Crystal, Symmetry, System, expt., Method, Volume [Å³ per atom]
Cd3O8Sc2Si, "Cm, monoclinic", -, -, SevenNet-0 (machine-learned potential), 13.1
high quartz (O2Si), -, under biaxial strain of -2% in the (10-10) plane, unstrained O2Si (P6222): volume 13.23 Å³/atom (diffraction), BKS (force field), 13.6